First-principles data

* Cu: PET-OMAD-S (machine-learned potential) atomic volume 11.3 A^3/atom; vs measured: volume = 11.81 Å³/atom (diffraction)
* C15 CaNi2 [Fd-3m, cubic]: LDA atomic volume 14.1 A^3/atom
* trigonal As2In6P3Sb [P3m1, trigonal], biaxially strained by -1.5% in the (0001) plane: GFN1-xTB (tight binding) atomic volume 27.7 A^3/atom
* alpha-H2Mg: PBEsol atomic volume 10.0 A^3/atom; vs measured: volume = 10.27 Å³/atom (diffraction)